DFT results

NiPtTe2 (R3m, no. 160)
functional: PBE+D3(BJ)
N(E) within ~0.2 eV of EF: 0.523 states/eV per atom
average band velocity magnitude at EF: 6.955 10⁵ m/s

BiAlSn2O6 (Fm-3m, no. 225), at 6 GPa
functional: PBEsol
N(E) within ~0.2 eV of EF: 0.025 states/eV per atom

RuCo (P2/m, no. 10)
functional: PBEsol
N(E) within ~0.2 eV of EF: 1.406 states/eV per atom
spin polarization near EF: 2.52 %
maximum local spin moment: 0.756 Bohr magnetons

AgSbS2 (Pmmm, no. 47)
functional: r2SCAN+D4
N(E) within ~0.2 eV of EF: 0.514 states/eV per atom
average band velocity magnitude at EF: 5.498 10⁵ m/s

GaScP2 (R-3m, no. 166)
functional: PBE
N(E) within ~0.2 eV of EF: 0.289 states/eV per atom
average band velocity magnitude at EF: 5.021 10⁵ m/s

Cu2FCl (P4/mmm)
functional: AM05
remark: doubtful
N(E) within ~0.2 eV of EF: 0.046 states/eV per atom

Zr4CN3 (Cmmm, no. 65)
functional: LDA
N(E) within ~0.2 eV of EF: 0.278 states/eV per atom

Pd2SiGe (P21, no. 4), -2% uniaxial strain along [010]
functional: r²SCAN
remark: doubtful: it relaxed to a cell whose proportions differ from the given one's by over 8%
N(E) within ~0.2 eV of EF: 0.266 states/eV per atom
strain energy per atom: 3.452 meV atom⁻¹
uniaxial stress σ (positive in tension): -3.311 GPa

CaF2-type NiSi2, at 3 GPa
functional: PBEsol
N(E) within ~0.2 eV of EF: 0.291 states/eV per atom
average band velocity magnitude at EF: 6.523 10⁵ m/s

Ni3Co3Fe2 (P-4m2, no. 115)
functional: r²SCAN
N(E) within ~0.2 eV of EF: 0.625 states/eV per atom
spin polarization near EF: -60.13 %
maximum local spin moment: 2.968 Bohr magnetons

Nb3Ga2 (P4/mbm)
functional: LDA
N(E) within ~0.2 eV of EF: 0.419 states/eV per atom

Cu3Se2 (Cmm2, no. 35), -1.2% biaxial strain in the (001) plane
functional: r²SCAN
N(E) within ~0.2 eV of EF: 0.830 states/eV per atom
strain energy per atom: 1.113 meV atom⁻¹
average in-plane stress (σxx + σyy)/2 (tensile > 0): -0.862 GPa

Nb4Ta2C3 (P-3m1, no. 164), -0.75% uniaxial strain along [1-100]
functional: PBE
remark: doubtful
N(E) within ~0.2 eV of EF: 0.329 states/eV per atom

Cd3AgAu3Co (P4mm, no. 99), -2.4% uniaxial strain along [001]
functional: PBEsol
N(E) within ~0.2 eV of EF: 0.567 states/eV per atom
spin polarization near EF: -47.76 %
maximum local spin moment: 1.540 Bohr magnetons

AuCuMg2Si2 (F222)
functional: PBEsol
N(E) within ~0.2 eV of EF: 0.375 states/eV per atom

Zn2GaSi (Fm-3m), at 12 GPa
functional: PBE
remark: doubtful: the k-mesh, or the interpolation on it, may be too coarse
N(E) within ~0.2 eV of EF: 0.411 states/eV per atom
average band velocity magnitude at EF: 11.22 10⁵ m/s

PtRuMn6N2 (P4/mmm, no. 123)
functional: PBE
remark: doubtful
N(E) within ~0.2 eV of EF: 0.724 states/eV per atom
spin polarization near EF: 20.43 %
maximum local spin moment: 3.131 Bohr magnetons

gamma-TiH (P42/mmc), +2.4% biaxial strain in the (001) plane, other dimensions held
functional: PBEsol
N(E) within ~0.2 eV of EF: 0.599 states/eV per atom
average band velocity magnitude at EF: 2.395 10⁵ m/s
strain energy per atom: 9.272 meV atom⁻¹
average in-plane stress (σxx + σyy)/2 (tensile > 0): 6.310 GPa

TaN (P63/mmc, no. 194)
functional: LAK
N(E) within ~0.2 eV of EF: 0.237 states/eV per atom

ζ′-GaAg2, -0.5% biaxial strain in the (0001) plane
functional: PBE
remark: doubtful
N(E) within ~0.2 eV of EF: 0.296 states/eV per atom

MnCoFe4 (Pm, no. 6)
functional: PBEsol
N(E) within ~0.2 eV of EF: 1.178 states/eV per atom
spin polarization near EF: 21.12 %
maximum local spin moment: 2.388 Bohr magnetons

TiMoCo4 (F-43m)
functional: PBE
N(E) within ~0.2 eV of EF: 1.731 states/eV per atom

tetragonal rutile VO2, -2.4% uniaxial strain along [001]
functional: PBEsol
N(E) within ~0.2 eV of EF: 0.542 states/eV per atom
spin polarization near EF: 74.27 %
maximum local spin moment: 0.868 Bohr magnetons
strain energy per atom: 6.423 meV atom⁻¹
uniaxial stress σ (positive in tension): -8.470 GPa

Sn2S2SeTe (P3m1, no. 156)
functional: LDA
N(E) within ~0.2 eV of EF: 0.248 states/eV per atom

FeMnGe (P63/mmc, no. 194), +2.25% shear strain between [1-100] and [0001]
functional: PBEsol
N(E) within ~0.2 eV of EF: 0.752 states/eV per atom
spin polarization near EF: 0.56 %
maximum local spin moment: 2.201 Bohr magnetons
strain energy per atom: 0.714 meV atom⁻¹
τ: 0.856 GPa

WSnHfSe6 (P3m1)
functional: LDA
N(E) within ~0.2 eV of EF: 0.224 states/eV per atom

η-Sn4Au (Ccce, no. 68)
functional: PBEsol+D3(BJ)
N(E) within ~0.2 eV of EF: 0.440 states/eV per atom

δ-HfN
functional: optB88-vdW
N(E) within ~0.2 eV of EF: 0.303 states/eV per atom
average band velocity magnitude at EF: 11.00 10⁵ m/s
shear modulus (VRH average): 152.9 GPa
modulus of elasticity (Hill average): 387.3 GPa
stiffness matrix element C11: 605.4 GPa
stiffness matrix element C12: 111.4 GPa
experimental value: shear modulus = 174 GPa (rock salt), Young's modulus = 420 GPa (ceramic, 298 K, stoichiometric, porosity unknown), C11 = 679 GPa (295 K, neutron scattering), C12 = 119 GPa (rock salt)

ZnAg3Mg2 (R-3m, no. 166)
functional: PBEsol
N(E) within ~0.2 eV of EF: 0.360 states/eV per atom

HgSiBi2 (P3m1, no. 156)
functional: LDA (VWN)
N(E) within ~0.2 eV of EF: 0.518 states/eV per atom
average band velocity magnitude at EF: 4.598 10⁵ m/s

MnHgSi (F-43m, no. 216)
functional: r²SCAN
remark: not the ground state
N(E) within ~0.2 eV of EF: 0.296 states/eV per atom
average band velocity magnitude at EF: 6.610 10⁵ m/s
spin polarization near EF: -5.74 %
maximum local spin moment: 4.326 Bohr magnetons

Al (Fm-3m, no. 225), +1% biaxial strain in the (001) plane
functional: PBE
N(E) within ~0.2 eV of EF: 0.387 states/eV per atom
average band velocity magnitude at EF: 15.11 10⁵ m/s
average in-plane stress (σxx + σyy)/2 (tensile > 0): 1.784 GPa